Ag2CrO4 in Pnma, on the r2SCAN structure by DFT-HSE06 → theoretical band gap 2.51 eV; vs expt.: band gap = 1.74 eV (orthorhombic, powder, UV-vis diffuse reflectance)
Fe2MnGa in Fm-3m, cubic by rev-vdW-DF2 → theoretical band gap 0.00 eV
rock-salt rubidium iodide in Fm-3m, cubic, r2SCAN+rVV10 optimized structure by HISS → theoretical band gap 5.31 eV; vs expt.: band gap = 6.1 eV (rocksalt)
wurtzite magnesium telluride, r2SCAN+rVV10 optimized structure by evGW0 → theoretical band gap 4.30 eV; vs expt.: band gap = 3.49 eV (β, wurtzite, direct)
rock-salt lithium chloride in Fm-3m, cubic by DFT-PBE → theoretical band gap 6.24 eV; vs expt.: band gap = 9.4 eV (rock salt, mostly low-temperature values)
Nd4InSbS9 in P4_32_12, tetragonal by PBE+D3 (remark: 4f levels left out) → theoretical band gap 2.13 eV; vs expt.: Nd4InSbS9 (tetragonal): band gap = 2.12 eV
palmierite-type tristrontium phosphate by rev-vdW-DF2 → theoretical band gap 5.61 eV
TaCl5 in C2/m by DFT-HSE06 → theoretical band gap 4.15 eV